Formula & Space group & Case & Method & Remark & Result & expt. \\
\hline
4H-SiC & - & under biaxial strain of -1.2% in the (0001) plane & GGA-PBE & - & volume 10.3 Å³ per atom & unstrained SiC (24-layer polytype, R3m): volume = 10.37 Å³/atom (diffraction) \\
tetragonal SrCo$_{2}$As$_{2}$ & I4/mmm & - & AM05 & - & net magnetic moment 0.23 μB per atom & - \\
Cu3In & Pm-3m & - & PBE+SOC & - & density of states within about 0.2 eV of the Fermi level 0.294 states/eV per atom; mean Fermi velocity 11.41 10⁵ m/s & - \\
B2NP & P-6m2 & - & r²SCAN & doubtful: it includes the strain energy of another functional's geometry & formation energy 0.13 eV per atom & - \\